First-principles data

cubic antiperovskite Sr3PbO, biaxially strained by +2% in the (110) plane; vdW-DF2; volume: 30.4 Å³/atom [lab value: unstrained Sr3PbO (Pm-3m): volume = 27.32 Å³/atom (diffraction)]
Ge5C (P2_1, #4), ε_[010] = +3%, uniaxial; hybrid DFT (HSE06); volume: 17.3 Å³/atom
Au2Pb2BiSb (P-4m2, #115); SCAN+rVV10; volume: 27.0 Å³/atom
Be2Hg2STe3 (Pmm2, #25), biaxially strained by -1% in the (001) plane; optB86b-vdW; volume: 26.0 Å³/atom
Ca2PtBi3 (R32, #155); DFT (PBEsol); volume: 28.3 Å³/atom
MgZrIrCo (F-43m, #216), biaxially strained by +1.5% in the (110) plane; HSE12; volume: 15.6 Å³/atom
NaIn2Cl3 (Immm, #71); PET-MAD-S 1.6 (machine-learned potential); volume: 28.9 Å³/atom
Y3PtNi2 (P4/mmm, #123); DFT (PBEsol); volume: 19.3 Å³/atom
TaRuO4 (Cmmm); AM05 (remark: doubtful); volume: 11.1 Å³/atom
PbSi3C6 (Cm, #8), 10 GPa; hybrid DFT (HSE06); volume: 10.1 Å³/atom
Ti2ZnGa5 (Cmmm, #65); DFT (r2SCAN); volume: 15.4 Å³/atom
CaIn2B2O7 (R32, #155), 2 GPa; HISS; volume: 15.4 Å³/atom